Computed values

With PBE, we obtain for Cs₂CuInBr₆ (space group I4/mmm, No. 139) (remark: doubtful) a direction-averaged optical dielectric constant of 5.242 and a long-wavelength index of refraction (isotropic average) of 2.290.
Calculations on a sheet of PbCl2 (+1.5% biaxial strain in its plane) with HSE06 yield a CBM depth below vacuum of 3.90 eV.
With r2SCAN, we obtain for InGaAlN₃ (space group P6₃mc, No. 186) a directionally averaged hole effective mass (harmonic mean) of 0.528 m_0, a Hill shear modulus of 89.18 GPa, a modulus of elasticity (Hill average) of 228.8 GPa, a c11 of 298.8 GPa and a c12 of 115.3 GPa.
With PET-MAD-S 1.6+D3(BJ) (machine-learned potential), we obtain for AgBiO2 (space group R-3m) (+1.5% biaxial strain in the (0001) plane) a cell volume per atom of 18.5 Å³/atom.
Calculations on InAlSe₃ (space group C2/m, No. 12) with PBEsol yield a mean distance between the Se site and its first-shell neighbors of 2.593 Å.
With MACE-MPA-0 (machine-learned potential), we obtain for wurtzite GaAs (space group P63mc) (-2% biaxial strain in the (10-10) plane) a lowest ω_opt(Γ) (< 0 if imaginary) of 64.32 cm⁻¹.
With PET-OMat-S (machine-learned potential), we obtain for LiY₃Pd₂Cd₂ (space group R3̄m, No. 166) a ΔEf of -0.32 eV per atom.
Calculations on ordered In₁.₅Al₀.₅O₃ (space group R3, No. 146) (uniaxially strained by +1.5% along [11̄00], zero transverse strain) with PBEsol yield an E_strain of 2.273 meV per atom and a uniaxial stress σ (positive in tension) of 4.604 GPa.
With PET-OMAD-S (machine-learned potential), we obtain for MgHg₂N₂ (space group P3̄m1, No. 164) a ΔEf of 0.47 eV per atom.
Calculations on Ba2MnCdO4 (space group P4/mmm) (+1.2% biaxial strain in the (001) plane) with MACE-MPA-0 (machine-learned potential) yield a cell volume per atom of 19.1 Å³/atom.
Calculations on ordered Al₀.₇₅In₀.₂₅N (space group P4̄3m, No. 215) (under 1.5 GPa) with PET-MAD-S 1.6 (machine-learned potential) yield a lowest ω_opt(Γ) (< 0 if imaginary) of 207.0 cm⁻¹.
Calculations on LaYAl2S6 (space group R32) with SevenNet-l3i5 (machine-learned potential) (remark: without LO-TO splitting) yield a maximum zone-center phonon frequency (no LO-TO splitting) of 374 cm⁻¹.
With LAK, we obtain for NiAgCuIn (space group Pmmm, No. 47) (remark: doubtful: it includes the strain energy of another functional's geometry) a ΔEf of 0.15 eV per atom.
With LDA, we obtain for ZrSn₃S₃Se₅ (space group P3m1, No. 156) a cell volume per atom of 23.2 Å³/atom.
In the lab, unstrained CoO (Fm-3m) shows a volume of 9.68 Å³/atom (diffraction). Calculations on CoO (space group R3m, No. 160) (-1% equibiaxial strain in (0001)) with MACE-MPA-0 (machine-learned potential) yield a cell volume per atom of 12.2 Å³/atom.
Calculations on HfPtSe₄ (space group P2/m, No. 10) with PET-OMat-S+D3(BJ) (machine-learned potential) yield a lowest ω_opt(Γ) (< 0 if imaginary) of -60.22 cm⁻¹.
Calculations on TaW3S8 (space group Pmm2) (at 2 GPa) with PBE+D3(BJ) yield a cell volume per atom of 17.1 Å³/atom.
With PBE, we obtain for MnZn₂Te₃ (space group Cm, No. 8) (uniaxially strained by -0.8% along [100]) a lattice parameter a of 7.613 Å, a lattice constant b of 13.22 Å, a cell parameter along the c axis of 4.332 Å, a theoretical density of 5.263 g/cc, a mean nearest-neighbor separation of 2.679 Å and a minimum first-shell distance around Te of 2.672 Å.
With MACE-MPA-0+D3(BJ) (machine-learned potential), we obtain for AlNbC₂ (space group P6₃mc, No. 186) a Hill shear modulus of 43.42 GPa, a modulus of elasticity (Hill average) of 117.7 GPa, a c11 of 199.8 GPa, a c12 of 112.6 GPa, a c13 of 101.0 GPa and a c33 of 192.4 GPa.
Calculations on LiAg3Al4O8 (space group C2) with MACE-MPA-0 (machine-learned potential) yield a compression modulus of 95 GPa.
Measurements on unstrained CuCl (F-43m) find a hole mass of 2 m_e. Calculations on wurtzite CuCl (uniaxially strained by -1.6% along [11̄00]) with revPBE yield a directionally averaged hole effective mass (harmonic mean) of 1.417 m_0, an E_strain of 0.414 meV per atom and a uniaxial stress σ (positive in tension) of -0.366 GPa.
With PBEsol, we obtain for Chevrel-phase NdMo₆S₈ a net spin moment of 0.22 μ_B/atom.
Calculations on KSrHfBiO₆ (space group F4̄3m, No. 216) (+1.5% equibiaxial strain in (111)) with GLLB-SC (remark: doubtful) yield a directionally averaged hole effective mass (harmonic mean) of 1.958 m_0.
Calculations on Ge₂Si (space group P3m1, No. 156) with HSE06 yield a calculated band-gap energy of 1.09 eV.